First-principles data

Compound	Space group	System	Functional	Remark	Result	measured
WC-type niobium mononitride	-	(11-20) plane strained biaxially by +1.5%	SevenNet-l3i5 (machine-learned potential)	-	lowest optical phonon at the zone centre (negative if imaginary) 421.5 cm⁻¹	-
HgZn3O4	P3m1	-	MACE-MPA-0 (machine-learned potential)	-	volume 13.7 Å³/atom	-
Cu2Mg3O4Cl2	I4/mmm	at p = 3 GPa	r²SCAN	-	density of states within about 0.4 eV of the Fermi level 0.140 states/eV per atom	-
cubic Na3SbSe4	I-43m	+2% biaxial strain in the (001) plane, other dimensions held	MACE-MPA-0 (machine-learned potential)	-	lowest optical phonon at the zone centre (negative if imaginary) 36.96 cm⁻¹	-
RuCo2MnNi4 intermetallic	P-4m2	-	GGA-PBEsol	-	net moment 1.00 μB/atom	-
ordered CdS0.5Se0.5	P3m1	-	PET-OMat-S (machine-learned potential)	-	energy of formation -0.63 eV/atom	-
Fe2PtCo intermetallic	Pmm2	-	EAM (force field)	without LO-TO splitting	top optical phonon 270 cm-1	-
Ni3PtGe2Si2	Pm	(001) plane strained biaxially by -0.5%	GGA-PBE	-	density of states within about 0.2 eV of the Fermi level 0.342 states/eV per atom; energy relative to the unstrained cell 0.485 meV/atom; mean in-plane stress, positive in tension -1.045 GPa	-
ordered W0.5Mo0.5N	Imm2	(001) plane strained biaxially by +3.6%	PET-OMat-S (machine-learned potential)	-	energy relative to the unstrained cell 50.78 meV/atom; mean in-plane stress, positive in tension 21.43 GPa	-
NaSrTa2O6	Cmmm	-	LDA	-	longest distance from O to its first shell of neighbours 1.993 Å	-
vanadium nickel gallium silicide V4Ni4GaSi3	P-43m	-	GGA-PBE	-	density 5.903 g/cm³; mean distance to the nearest neighbour 2.360 Å; lattice constant a 5.503 Å; mean distance from the Ga site to its 10 nearest neighbours 2.632 Å	-
zirconium ditelluride	P-3m1	(0001) plane strained biaxially by +1%	PBE+D3(BJ)	-	lowest optical phonon at the zone centre (negative if imaginary) 100.7 cm⁻¹	-
B3N2P	Imm2	-	GFN1-xTB (tight binding)	-	mean electron mass 0.65 m_e	-
Zn3Cd3STe5	Cm	-	LDA	-	energy of formation -0.32 eV/atom	-
ordered GaTe0.5Se0.5	P-6m2	at p = 1 GPa	PBE+D3(BJ)	doubtful: the gap is so narrow that the bands may be crossed or inverted	theoretical smallest direct gap 0.108 eV	GaTe0.5Se0.5 (alloy, monoclinic, C2/m): band gap = 1.8 eV (nanostructure, photoluminescence)
ordered Zr0.5Ti0.5Ge	Pmmn	-	GGA-PBEsol	-	lattice constant a 3.785 Å; lattice constant b 7.466 Å; lattice constant c 4.862 Å; density 6.873 g/cm³; mean distance to the nearest neighbour 2.645 Å; shortest distance from Ge to its first shell of neighbours 2.614 Å	-
wurtzite magnesium telluride	-	-	MACE-MPA-0 (machine-learned potential)	-	shear modulus (Hill average) 12.13 GPa; Young's modulus (Hill average) 32.57 GPa; elastic constant C11 50.29 GPa; elastic constant C12 27.97 GPa; elastic constant C13 22.55 GPa; elastic constant C33 63.87 GPa	-
wurtzite BAs	P63mc	+2.4% biaxial strain in the (0001) plane	HSE06@PBE	-	theoretical band gap 1.65 eV	unstrained BAs (cubic (zinc blende), F-43m): band gap = 1.82 eV (single crystal, 300 K, UV-visible absorption)
manganese iron nitride MnFe3N	Pm-3m	-	WC	-	density of states within about 0.2 eV of the Fermi level 1.413 states/eV per atom; spin polarisation near the Fermi level -14.69 %; largest spin moment on one atom 3.433 μB	-
tetragonal lanthanum oxychloride	P4/nmm	(001) plane strained biaxially by +3%	CHGNet 0.3.0+D3(BJ) (machine-learned potential)	-	energy relative to the unstrained cell 7.908 meV/atom; mean in-plane stress, positive in tension 2.157 GPa	-
NbP	P-6m2	-	PET-OMat-S (machine-learned potential)	-	volume 16.2 Å³/atom	-
GeSSe	P3m1	-	LDA	without LO-TO splitting	top optical phonon 349 cm-1	-
PbGePBr	Pmn21	(010) plane strained biaxially by +2%	LDA	-	volume 24.5 Å³/atom	-
cadmium metastannate	R32	(11-20) plane strained biaxially by -3%	MACE-MPA-0+D3(BJ) (machine-learned potential)	-	energy relative to the unstrained cell 15.21 meV/atom; mean in-plane stress, positive in tension -6.503 GPa	-
niobium tin telluride NbSn2Te6	C2/m	-	GGA-PBEsol	-	theoretical band gap 0.00 eV	-
ordered Zn0.5Cd0.5SO4	Amm2	-	PBE0@PBE	-	theoretical band gap 5.97 eV	-
Cs2Zn3N2Te	P6/mmm	-	MACE-MPA-0 (machine-learned potential)	-	elastic constant C11 69.28 GPa; elastic constant C12 50.19 GPa; elastic constant C13 5.07 GPa; elastic constant C33 43.38 GPa; elastic constant C44 -0.40 GPa	-
barium lead hydride BaPbH6	R-3m	at p = 16 GPa	GGA-PBEsol	-	volume 10.0 Å³/atom	-
tin tungsten selenide SnWSe4	P2/m	at p = 4 GPa	rev-vdW-DF2	-	lattice constant a 5.528 Å; lattice constant b 3.506 Å; lattice constant c 6.845 Å; density 7.758 g/cm³; mean distance to the nearest neighbour 2.560 Å; shortest distance from W to its first shell of neighbours 2.498 Å	-
V9CoB6	I4/m	-	GGA-PBE	-	volume 10.1 Å³/atom	-
ordered CuIn0.5Al1.5	Fmm2	-	GGA-PBEsol	-	lattice constant a 4.952 Å; lattice constant b 8.749 Å; lattice constant c 8.648 Å; density 5.723 g/cm³; mean distance to the nearest neighbour 2.560 Å	-
SrPbRu2O6	I-42m	-0.5% biaxial strain in the (110) plane	MACE-MPA-0 (machine-learned potential)	-	volume 12.7 Å³/atom	-